Ba3SrCa4Sn4 [Pm] | HSE06 hybrid DFT | cell volume per atom 37.6 A^3/atom
Sc2HfNiCu2Al3 [Amm2] | r2SCAN meta-GGA | cell volume per atom 16.1 A^3/atom
Fe [P6/mmm] | r2SCAN meta-GGA (remark: doubtful: it relaxed to a cell whose proportions differ from the given one's by over 8%) | cell volume per atom 12.5 A^3/atom [experiment: Fe (Im-3m): volume 11.70 Å³/atom (8 K, diffraction)]
Ta3Fe [Pm-3n] | EAM (force field) | cell volume per atom 16.6 A^3/atom
PuP [Fm-3m] | GGA-PBEsol | cell volume per atom 21.6 A^3/atom [experiment: volume 22.71 Å³/atom (diffraction)]
scheelite-type YVO4 [I41/a] | r2SCAN meta-GGA | cell volume per atom 11.8 A^3/atom [experiment: YVO4 (I41/amd): volume 13.28 Å³/atom (diffraction)]
Mg3SeS2 [Pm] | MS1 | cell volume per atom 24.0 A^3/atom
Ga6Al2P4SbAs3 [Cm] | PET-OMat-S (machine-learned potential) | cell volume per atom 23.0 A^3/atom